Simulation summary

formula & symmetry & method & formation energy [eV/atom] & experiment \\
\hline
ReF$_5$ (rhenium fluoride) & No. 87 & r2SCAN+rVV10 & -2.30 & - \\
BaSrZrO$_4$ (barium strontium zirconium oxide) & No. 57 & r2SCAN meta-GGA & -3.39 & - \\
SiNH$_7$ & No. 160 & r2SCAN+D4 & -0.14 & - \\
GdRh$_6$Sb$_4$ (gadolinium rhodium antimonide) & No. 187 & r2SCAN meta-GGA & -0.63 & - \\
Cd3AsAt3 & Amm2 & r2SCAN meta-GGA & -0.42 & - \\
SrAuCl & P4/nmm & r2SCAN+rVV10 & -1.57 & - \\
double perovskite RuCoY$_2$O$_6$ & - & r2SCAN meta-GGA & -2.53 & - \\
BaAl$_2$ intermetallic & No. 191 & r2SCAN meta-GGA & -0.26 & - \\
Zr3O5(SeO4) & P-3 & r2SCAN+rVV10 & -2.78 & - \\
K$_2$MoO$_4$ (potassium molybdenum oxide) & No. 12 & DFT (PBE) & -2.14 & formation enthalpy = -1498 kJ/mol (298.15 K) \\
Fe$_3$TiTe$_4$ (iron titanium telluride) & No. 215 & r2SCAN meta-GGA & -0.27 & - \\
BiAsPoS$_2$ & No. 14 & r2SCAN meta-GGA & -0.18 & - \\
Li$_2$CuO$_2$ (lithium copper oxide) & No. 71 & HSE06+D3 & -1.55 & formation enthalpy = -780.6 kJ/mol, or -1.618 eV/atom (powder, 298 K, HCl solution calorimetry at room temperature) \\
Ba$_2$ZnS$_3$ (barium zinc sulfide) & No. 62 & r2SCAN+rVV10 & -1.98 & - \\
MnPtZn & Pnma & r2SCAN meta-GGA & -0.55 & - \\
NaLuHf₂O₆ & Pmc2₁, No. 26 & r2SCAN+rVV10 & -3.60 & - \\